DFT (PBEsol) gives AsI5Mg4 (space group P-62m) a volume per atom of 35.0 Å³ per atom.
DFT (PBE) predicts that half-Heusler MnNiSb has a volume per atom of 17.1 Å³ per atom. As measured, MnNiSb (F-43m) has a volume of 17.16 Å³/atom (diffraction).
PET-OMat-S+D3(BJ) (machine-learned potential) gives 2H-tungsten(IV) selenide (-2.4% equibiaxial strain in (0001)) an elastic strain energy of 16.73 meV per atom and a half-trace of the in-plane stress tensor (compression negative) of -5.768 GPa.
Tersoff (force field) gives GeSi3 (space group Cm) (+1% uniaxial strain along [100], other dimensions held) an elastic strain energy of 1.093 meV per atom and a uniaxial stress (tension positive) of 1.697 GPa.
DFT (PBE) gives GeO4Si (space group Cc) a d_min(Si–first shell) of 1.623 Å and a distance from silicon to the furthest atom in its first coordination sphere of 1.639 Å.
DFT (PBEsol) predicts that Nb3AlC2 (space group P63/mmc) (+2% biaxial strain in the (0001) plane, other dimensions held) has a computed E_g of 0.00 eV.
DFT (PBE) gives Au3Be3HgMn (space group R3) a computed E_g of 0.00 eV.
DFT (PBEsol) gives Au2Na2SeTe (space group P4mm) a lowest q = 0 optical phonon frequency ν_opt (minus sign if imaginary) of -67.13 cm⁻¹.